{"compound": "iron(II) perrhenate (FeRe₂O₈)", "space_group": "C2/m", "method": "HSE", "cell volume per atom [A^3/atom]": 18}
{"compound": "TaS4", "space_group": "P2/m", "method": "r2SCAN+rVV10", "cell volume per atom [A^3/atom]": 22}
{"compound": "U3Cu4Ge4", "space_group": "Immm", "method": "r²SCAN", "cell volume per atom [A^3/atom]": 18}
{"compound": "LiCl·6H₂O", "space_group": "C2", "method": "r2SCAN+D3", "cell volume per atom [A^3/atom]": 8}
{"compound": "rock-salt ErSb", "space_group": "Fm-3m", "experiment": "volume 28.46 Å³/atom (diffraction)", "method": "r2SCAN+rVV10", "cell volume per atom [A^3/atom]": 29}
{"compound": "FeCo₂Pd", "space_group": "Fm3̄m", "method": "r²SCAN", "cell volume per atom [A^3/atom]": 12}
{"compound": "CsLuCdTe3", "space_group": "Cmcm", "experiment": "volume 36.40 Å³/atom (293 K, diffraction)", "method": "r²SCAN", "cell volume per atom [A^3/atom]": 38}
{"compound": "TlBSe₃", "space_group": "Cc", "experiment": "volume 24.00 Å³/atom (diffraction)", "method": "r²SCAN", "cell volume per atom [A^3/atom]": 25}
{"compound": "Rb2O2", "space_group": "I41/amd", "method": "r²SCAN", "cell volume per atom [A^3/atom]": 28}
{"compound": "Co₄Cr₁₆O₃₉", "space_group": "Pmm2", "method": "r2SCAN+U", "cell volume per atom [A^3/atom]": 10}
{"compound": "gadolinium iodide (GdI₃)", "space_group": "R3̄", "method": "r2SCAN+rVV10", "cell volume per atom [A^3/atom]": 43}
{"compound": "CuNi₂Sb₂O₆(OH)₄", "space_group": "P2₁/c", "method": "r²SCAN", "cell volume per atom [A^3/atom]": 9}
{"compound": "EuSbO₄", "space_group": "P2/c", "method": "r²SCAN", "cell volume per atom [A^3/atom]": 13}
{"compound": "LiGaCrVO₇", "space_group": "P1", "method": "r2SCAN+U", "cell volume per atom [A^3/atom]": 11}
{"compound": "LiNi₂H₃", "space_group": "Immm", "method": "r²SCAN", "cell volume per atom [A^3/atom]": 6}
{"compound": "TlMnSe₂", "space_group": "I4̄m2", "method": "r²SCAN", "cell volume per atom [A^3/atom]": 26}